Hg2Cr2O8·H2O (C2/c): theory against experiment

Volume
- calculated, r2SCAN+rVV10: 12.55 Å³/atom
- lab: 13.02 Å³/atom (diffraction)